First-principles data

formula & symmetry & method & result & experimental value \\
\hline
BaCuOsO₅ & C2/c, no. 15 & r2SCAN+U & net spin moment 0.0 μ_B/atom & - \\
TiGaAl₄ & Cmc2₁, no. 36 & r2SCAN meta-GGA & principal component of the electric field gradient at the titanium site 1.05 ×10²¹ V/m²; Ti-site field-gradient asymmetry parameter 0.99; magnitude of CQ(Ti) 6.25 MHz; highest NQR transition frequency for Ti 1.20 MHz; principal component of the electric field gradient at the gallium site 3.33 ×10²¹ V/m²; Ga-site field-gradient asymmetry parameter 0.82 & - \\
KSnAsS5 & Pbam & HSE06 hybrid DFT & calculated energy gap 2.6 eV & band gap = 2.11 eV (powder, diffuse reflectance) \\
La₂CoSi₃ & Fmmm, no. 69 & r2SCAN meta-GGA & La 5d contribution to N(EF) in states per eV per La atom 0.57; La 4f contribution to N(EF) in states per eV per La atom 0.045; Co 3d contribution to N(EF) in states per eV per Co atom 0.79; Si 3p contribution to N(EF) in states per eV per Si atom 0.12 & - \\